Simulation summary

## GeSb2S4 (#119)
PBEsol results
density: 4.688 g/cm³
mean distance to the nearest neighbour: 2.683 Å
lattice constant a: 5.421 Å
lattice constant c: 10.71 Å
mean distance from the S site to its first shell of neighbours: 2.704 Å

## SbGa3P3As (#8)
PBE results
density: 4.504 g/cm³
mean distance to the nearest neighbour: 2.430 Å
lattice constant a: 14.27 Å
lattice constant b: 3.929 Å
lattice constant c: 6.954 Å
β of the conventional cell: 109.4 °

## tantalum nitride (TaN) (#194)
PBEsol results
density: 15.51 g/cm³
mean distance to the nearest neighbour: 2.196 Å
lattice constant a: 2.943 Å
lattice constant c: 5.567 Å
mean distance from the Ta site to its 6 nearest neighbours: 2.196 Å
experimental value: a = 3.048, c = 4.918 Å (diffraction); TaN (phase not stated): density = 13800 kg/m³

## B2 CuSc (#221)
PBEsol results
density: 5.485 g/cm³
mean distance to the nearest neighbour: 2.774 Å
lattice constant a: 3.203 Å
mean distance from the Sc site to its 8 nearest neighbours: 2.774 Å
experimental value: a = 3.256 Å (diffraction)

## KLaHf2S6 (#123)
PBEsol results
density: 5.140 g/cm³
mean distance to the nearest neighbour: 2.638 Å
lattice constant a: 4.898 Å
lattice constant c: 9.796 Å
mean distance from the S site to its 2 nearest neighbours: 2.465 Å

## CdZnS2 (#160)
r2SCAN results
density: 4.489 g/cm³
mean distance to the nearest neighbour: 2.402 Å
lattice constant a: 3.965 Å
lattice constant c: 39.44 Å
mean distance from the S site to its 4 nearest neighbours: 2.444 Å

## Bi2SbSe3 (#164)
LDA results
density: 8.318 g/cm³
mean distance to the nearest neighbour: 2.977 Å
lattice constant a: 4.493 Å
lattice constant c: 8.868 Å
mean distance from the Se site to its 6 nearest neighbours: 2.986 Å

## Tl4GaAlSb6 (#6)
r2SCAN results
density: 6.605 g/cm³
mean distance to the nearest neighbour: 2.766 Å
lattice constant a: 7.988 Å
lattice constant b: 4.595 Å
lattice constant c: 11.27 Å
β of the conventional cell: 90.35 °

## half-Heusler NbFeBi (#216)
r2SCAN results
density: 10.75 g/cm³
mean distance to the nearest neighbour: 2.618 Å
lattice constant a: 6.046 Å
mean distance from the Bi site to its 4 nearest neighbours: 2.618 Å

## H2SiMoO6 (R-3)
PBE results
density: 4.785 g/cm³
mean distance to the nearest neighbour: 1.546 Å
lattice constant a: 4.475 Å
lattice constant c: 13.33 Å
mean distance from the Si site to its 6 nearest neighbours: 1.814 Å

## Mg2MoN2I (P-6m2)
PBEsol results
density: 5.418 g/cm³
mean distance to the nearest neighbour: 2.317 Å
lattice constant a: 3.064 Å
lattice constant c: 11.29 Å
mean distance from the I site to its 2 nearest neighbours: 3.064 Å

## ZrSiC2 (#156), P3m1 order with 38% unlike pairs
PBEsol results
density: 4.510 g/cm³
mean distance to the nearest neighbour: 1.970 Å
lattice constant a: 3.322 Å
lattice constant c: 22.09 Å

## Na2Ca3Te4 (P-43m)
LDA results
density: 3.234 g/cm³
mean distance to the nearest neighbour: 3.008 Å
lattice constant a: 7.030 Å
mean distance from the Ca site to its 4 nearest neighbours: 3.023 Å

## cesium telluride (Cs2Te) (#194)
LDA results
density: 5.072 g/cm³
mean distance to the nearest neighbour: 3.677 Å
lattice constant a: 6.161 Å
lattice constant c: 7.836 Å
mean distance from the Cs site to its first shell of neighbours: 3.978 Å
experimental value: Cs2Te (Pnma): density = 4.3 g/cm³ (pycnometric)

## YAlN2 (P4/mmm)
PBEsol results
density: 5.010 g/cm³
mean distance to the nearest neighbour: 2.276 Å
lattice constant a: 3.237 Å
lattice constant c: 4.551 Å
mean distance from the Al site to its 6 nearest neighbours: 2.285 Å

## fcc indium
PBE results
density: 6.936 g/cm³
mean distance to the nearest neighbour: 3.387 Å
lattice constant a: 4.791 Å
mean distance from the In site to its 12 nearest neighbours: 3.387 Å
experimental value: In (face-centred tetragonal, I4/mmm): density = 7.3 g/cm³ (293.2 K)